Calculated properties

Ni2LaAsN [Cmcm], +3% shear strain between [001] and [010]; LAK; average DOS within approximately ±0.2 eV of the Fermi level: 0.647 states/eV per atom
Hf3Y4Ge3O18 [Cm]; r²SCAN; E_form: -3.1 eV per atom
Cr3Ti2 [I4/mmm]; SevenNet-0 (machine-learned potential); E_form: -0.1 eV per atom
AuNi6Rh [P4/mmm]; DFT-LDA; net magnetic moment μ: 0.5 Bohr magnetons per atom
Al4GaSbAs4 [Imm2]; r2SCAN+D3(BJ); average electron effective mass: 0.34 m_0
NbU2 [P6/mmm]; PET-MAD-S 1.6 (machine-learned potential); E_form: 0.0 eV per atom
NbNiSi [Imma]; RPA@r2SCAN; E_form: -0.6 eV per atom
Au2NiPd3 [P4/mmm]; vdW-DF-cx; average DOS within approximately ±0.2 eV of the Fermi level: 0.909 states/eV per atom; near-EF spin polarization: -56.25 %; maximum atom-resolved spin moment: 0.870 Bohr magnetons
brookite titania [Pbca], +3.6% shear strain between [001] and [100]; r²SCAN; theoretical band gap: 2.7 eV [measured: unstrained TiO2 (brookite, Pbca): band gap 3.2 eV (direct)]
Ag3RhSr4 [R-3m]; r2SCAN-L; average DOS within approximately ±0.2 eV of the Fermi level: 0.549 states/eV per atom
CuClI [P-1], P-1 order with 54% unlike pairs; TM; average DOS within approximately ±0.4 eV of the Fermi level: 0.531 states/eV per atom
zinc-blende beryllium sulphide [F-43m], +0.75% biaxial strain in the (111) plane; SevenNet-0 (machine-learned potential); cell volume per atom: 15 Å^3/atom
WTa3B3 [R3m], at 3 GPa; r²SCAN; a-axis lattice constant: 3.203 Å; unit-cell parameter c: 30.13 Å; ρ: 14.13 g/cc; average nearest-neighbour interatomic distance: 2.224 Å; shortest B nearest-neighbour distance: 2.197 Å; maximum first-shell bond length around boron: 2.460 Å
α-magnesium pyrovanadate, -1% uniaxial strain along [010]; N12; cell volume per atom: 11 Å^3/atom [measured: unstrained Mg2V2O7 (P21/c): volume 11.74 Å³/atom (diffraction)]
Ta5Mn [Cmmm], -1.5% biaxial strain in the (001) plane; r²SCAN; maximum first-shell bond length around tantalum: 3.265 Å; ε⊥ (normal to the (001) plane): 1.618 %
C12H14Cl4N4O2Pt [P-1], at 3 GPa; GLLB-SC; average electron effective mass: 2.89 m_0
Nb2NiAs [P21/m]; PET-OMat-S (machine-learned potential); G_Hill: 65.80 GPa; Hill Young's modulus EH: 176.2 GPa; Poisson's ratio (Voigt–Reuss–Hill average): 0.339; longitudinal wave velocity of the polycrystalline aggregate: 5.649 km s⁻¹; aggregate shear-wave velocity VS: 2.788 km s⁻¹; Debye temperature from elastic constants: 372.4 K
PbBF5 [Pmn2_1]; WC; theoretical band gap: 5.2 eV
Sn3Cu7 [C2/m], +3% uniaxial strain along [001], other dimensions held; DFT-LDA; average DOS within approximately ±0.2 eV of the Fermi level: 0.312 states/eV per atom
PbSc [Pnma]; HSE; average DOS within approximately ±0.2 eV of the Fermi level: 0.502 states/eV per atom; G_Hill: 26.11 GPa; Hill Young's modulus EH: 69.34 GPa; Poisson's ratio (Voigt–Reuss–Hill average): 0.328; longitudinal wave velocity of the polycrystalline aggregate: 3.497 km s⁻¹; aggregate shear-wave velocity VS: 1.771 km s⁻¹
WV2O6 [P42/mnm], +0.75% uniaxial strain along [100]; GGA-PBEsol; average DOS within approximately ±0.4 eV of the Fermi level: 0.571 states/eV per atom; near-EF spin polarization: 42.47 %; maximum atom-resolved spin moment: 1.234 Bohr magnetons; energy relative to the unstrained structure: 0.286 meV atom⁻¹; stress along the uniaxial loading direction (positive for tension): 1.142 GPa [measured: unstrained WV2O6 (P42/mnm): ordered moment 0.9 μB (for V, neutron powder diffraction)]
CsCl-type BiTh; PET-MAD-S 1.6 (machine-learned potential); longitudinal wave velocity of the polycrystalline aggregate: 2.682 km s⁻¹; aggregate shear-wave velocity VS: 1.078 km s⁻¹; Debye temperature from elastic constants: 116.2 K
Mo2WTaS8 [Cm]; r²SCAN; average DOS within approximately ±0.4 eV of the Fermi level: 0.246 states/eV per atom
TmMn2Ge2 [I4/mmm], -3% biaxial strain in the (110) plane; GGA-PBEsol; net magnetic moment μ: 1.0 Bohr magnetons per atom